cubic Pb<sub>2</sub>MnTeO<sub>6</sub> [Fm-3m], in the Ba<sub>2</sub>MnTeO<sub>6</sub> lattice / DFT (r2SCAN) / maximum local spin moment: 4.370 Bohr magnetons
MgMnC2O6 [R-3], -1% biaxial strain in the (10-10) plane / DFT (PBEsol) / maximum local spin moment: 4.325 Bohr magnetons / strain energy: 1.177 meV/atom / avg. in-plane stress (+ = tension): -1.968 GPa
rhombohedral BaMoF<sub>6</sub> [R-3m] / PBEsol+U+SOC / maximum local spin moment: 1.660 Bohr magnetons / magnitude of the largest atomic orbital magnetic moment: 0.682 Bohr magnetons
monoclinic PbCr<sub>2</sub>I<sub>6</sub> [C2/m] / PBEsol+SOC / maximum local spin moment: 3.682 Bohr magnetons / magnitude of the largest atomic orbital magnetic moment: 0.064 Bohr magnetons
monoclinic RbCrTeS [Cm] / HLE16 / maximum local spin moment: 3.883 Bohr magnetons
V3S2Se3Te [Cm] / r2SCAN+D3(BJ) / maximum local spin moment: 1.065 Bohr magnetons
monoclinic iron(II) diphosphate [C2/m] / DFT (r2SCAN) / maximum local spin moment: 3.588 Bohr magnetons
tetragonal LiFeBr<sub>4</sub> [I-4] / r2SCAN0 / maximum local spin moment: 4.100 Bohr magnetons
Ba2RuInO6 [Fm-3m] / HSEsol (remark: not the ground state) / maximum local spin moment: 1.789 Bohr magnetons / VRH Poisson's ratio: 0.270 / v<sub>L</sub> (polycrystal): 6.365 km s⁻¹ / S-wave velocity of the polycrystalline material: 3.571 km s⁻¹ / Debye temperature derived from elastic moduli: 498.8 K
CrTe2 [Cmcm] / r2SCAN+rVV10 / maximum local spin moment: 3.013 Bohr magnetons
KSc2FeO6 [R-3] / hybrid DFT (HSE06) / maximum local spin moment: 2.804 Bohr magnetons
monoclinic Cu<sub>2</sub>NiPbO<sub>4</sub> [P2/m], in the Cu<sub>2</sub>NiSnO<sub>4</sub> lattice / PBEsol+U / maximum local spin moment: 1.772 Bohr magnetons
rhombohedral SbCoF<sub>6</sub> [R-3] / DFT (r2SCAN) / maximum local spin moment: 2.744 Bohr magnetons
hexagonal LiVI<sub>3</sub> [P6<sub>3</sub>/mmc] / DFT (PBEsol) (remark: not the ground state) / maximum local spin moment: 2.657 Bohr magnetons
rhombohedral AgCuF<sub>6</sub> [R-3], +2.4% biaxial (11-20) strain at constant perpendicular cell length / AM05 (remark: doubtful: a missing or small moment may come from starting with too little spin, or none) / maximum local spin moment: 0.000 Bohr magnetons
monoclinic Ca<sub>5</sub>VO<sub>6</sub> [C2/m], uniaxial strain ∥ [010]: +2% / vdW-DF-C09 (remark: not the ground state) / maximum local spin moment: 2.520 Bohr magnetons
trigonal V<sub>2</sub>SnPtS<sub>8</sub> [P3m1] / r2SCAN+rVV10 / maximum local spin moment: 1.268 Bohr magnetons
cubic LaFeF<sub>6</sub> [Fm-3m] / PBEsol+U / maximum local spin moment: 4.522 Bohr magnetons
Li3RhO4 [Cmmm] / DFT-LDA / maximum local spin moment: 0.892 Bohr magnetons
hexagonal CrSnO<sub>2</sub> [P6<sub>3</sub>/mmc], +0.75% (11-20) biaxial strain / DFT (PBEsol) / maximum local spin moment: 2.553 Bohr magnetons / strain energy: 1.184 meV/atom / avg. in-plane stress (+ = tension): 1.994 GPa
NiMoF6 [R-3] / MGGAC / maximum local spin moment: 1.786 Bohr magnetons
tetragonal NbVF<sub>6</sub> [I4/mmm], +4.5% biaxial (001) strain at constant perpendicular cell length / hybrid DFT (HSE06) / maximum local spin moment: 2.464 Bohr magnetons / strain energy: 41.15 meV/atom / avg. in-plane stress (+ = tension): 7.636 GPa
tetragonal Ba<sub>2</sub>MnO<sub>2</sub>Cl<sub>2</sub> [I4/mmm] / r2SCAN+rVV10 (remark: not the ground state) / maximum local spin moment: 4.294 Bohr magnetons
tetragonal VAl<sub>2</sub>F<sub>4</sub> [I4/mmm] / DFT-LDA / maximum local spin moment: 2.044 Bohr magnetons
BaSr2NiO4 [C2/c], at 7.5 GPa / r2SCAN+rVV10 / maximum local spin moment: 1.355 Bohr magnetons
CuSeO3 [No. 11], using the AgSeO3 cell parameters / hybrid DFT (HSE06) / maximum local spin moment: 0.688 Bohr magnetons; vs experiment: CuSeO3 (P21/c): ordered moment = 0.73 μB (for Cu, the larger of two copper sites' moments, at 1.5 K, by neutron diffraction, on a powder and a single crystal)
MnPd7 [Fm-3m] / hybrid DFT (HSE06) (remark: not the ground state) / maximum local spin moment: 4.498 Bohr magnetons / VRH Poisson's ratio: 0.349 / v<sub>L</sub> (polycrystal): 4.630 km s⁻¹ / S-wave velocity of the polycrystalline material: 2.229 km s⁻¹ / Debye temperature derived from elastic moduli: 302.4 K
VRuTaO6 [P42nm] / DFT (r2SCAN) (remark: doubtful) / maximum local spin moment: 0.894 Bohr magnetons
orthorhombic CrAlS<sub>3</sub> [Cmc2<sub>1</sub>] / DFT-LDA / maximum local spin moment: 3.125 Bohr magnetons
tetragonal K<sub>2</sub>MnCl<sub>4</sub>Br<sub>2</sub> [I4/mmm] / RS-DDH / maximum local spin moment: 3.316 Bohr magnetons
Sc2MnAuC [P4/mmm], at 4 GPa / DFT (PBEsol) (remark: not the ground state; doubtful: a reported test of magnetic order or of stability may not show what is said of it) / maximum local spin moment: 0.000 Bohr magnetons
rhombohedral Cd<sub>5</sub>Mn<sub>3</sub>Se<sub>4</sub>Te<sub>4</sub> [R3m] / hybrid DFT (HSE06) (remark: not the ground state) / maximum local spin moment: 4.618 Bohr magnetons